Calculated properties

molybdenum mononitride [P6₃/mmc] / r2SCAN / average volume per atom 10.0 Å^3/atom; vs experiment: MoN (P63mc): volume 10.01 Å³/atom (diffraction)
Hf₂ZrNbN₄ [Pmm2] / MACE-MPA-0 (machine-learned potential) / incompressibility 269 GPa
Re₂AgGa [P4/mmm], at 4 gigapascals / r2SCAN / lattice constant a 2.969 angstrom / c-axis lattice parameter 6.660 angstrom / volumetric mass density 15.55 g/cc / mean nearest-neighbor separation 2.623 angstrom / shortest Ga–neighbor distance in the first coordination shell 2.561 angstrom / largest Ga–ligand distance in the first coordination shell 2.561 angstrom
W4S5Se3 [P3m1] / PBE+D3(BJ) / lattice constant a 3.199 angstrom / c-axis lattice parameter 24.76 angstrom / volumetric mass density 8.571 g/cc / mean nearest-neighbor separation 2.451 angstrom
cubic germanium monosulfide [Fm-3m] / MS2 / incompressibility 70 GPa; vs experiment: GeS (alpha-SnS type, Pnma): bulk modulus 40.7 GPa
K₂TiMoO₆ [P4/mmm] / PBEsol / average volume per atom 12.0 Å^3/atom
EuBi2O4I [P4/mmm] / PBE / average volume per atom 19.4 Å^3/atom; vs experiment: volume 18.52 Å³/atom (diffraction)
WZ aluminum arsenide, -3% (10-10) biaxial strain / PBEsol / average volume per atom 22.1 Å^3/atom; vs experiment: unstrained AlAs (F-43m): volume 22.67 Å³/atom (diffraction)
Al₄TeSe₂S [P3m1] / PBE+D3(BJ) / formation energy -0.59 eV/atom
thallium iodide, sheet / PBEsol / electron affinity (EA) 2.64 eV
Sc₂AlN₃ [P-3m1], +1.6% [0001] uniaxial strain / PBEsol / ΔE vs. the undeformed cell 3.553 meV atom⁻¹ / uniaxial stress σ (positive in tension) 7.183 GPa
BaPb2S3 [P-3m1] / PBE0@PBE / calculated energy gap 2.34 eV
TiTaWMo [Cmm2], -1.6% biaxial strain in the (010) plane / revTPSS / calculated energy gap 0.00 eV
B2 lithium auride / SevenNet-l3i5 (machine-learned potential) / formation energy -0.54 eV/atom
2H-LiNbS2 [P63/mmc], at 4 GPa / PBE (remark: without LO-TO splitting) / ω_max(Γ) 476 cm⁻¹
galena (PbS) [Fm-3m] / PBE / longitudinal sound velocity v_l (polycrystalline) 3.568 km/s / polycrystalline transverse sound velocity 2.032 km/s / Debye characteristic temperature from elastic data 224.2 K; vs experiment: longitudinal speed of sound 3460 m/s, or 3.46 km/s (NaCl type), transverse speed of sound 2.05 km/s (from the shear modulus and density), Debye temperature 227 K (cubic, single crystal)
ordered W₀.₅Mo₀.₅O₂ [P-6m2] / PBE+D3(BJ) / lattice constant a 2.823 angstrom / c-axis lattice parameter 9.999 angstrom / volumetric mass density 8.272 g/cc / mean nearest-neighbor separation 2.043 angstrom
Tm₂NdCo₉Ga₆ [P6/mmm] / PBE / average volume per atom 14.9 Å^3/atom
Ca₂ScNbO₆ [Pmm2] / PBEsol / volumetric mass density 3.982 g/cc / mean nearest-neighbor separation 2.007 angstrom / lattice constant a 3.947 angstrom / cell length b 7.915 angstrom / c-axis lattice parameter 4.192 angstrom / mean Ca-site bond distance (CN = 12) 2.839 angstrom
SnSi₃CGe₃ [Cm] / PET-MAD-S 1.6 (machine-learned potential) (remark: without LO-TO splitting) / ω_max(Γ) 733 cm⁻¹
SnCl4 [P2/c] / PBE+D3(BJ) / calculated energy gap 2.33 eV
CaCoO3 [Pm-3m] / LAK / DOS within ~0.2 eV of E_F 0.540 states/eV per atom / electron spin polarization in an energy window around E_F -69.80 % / maximum local spin moment 2.234 Bohr magnetons
MgZnO2 [C2/m] / LDA / calculated energy gap 2.05 eV; vs experiment: MgZnO2 (alloy, P63mc): band gap 4.5 eV (film)
rock-salt AgCl [Fm-3m] / PBE+rVV10L / calculated energy gap 0.83 eV; vs experiment: band gap 3.28 eV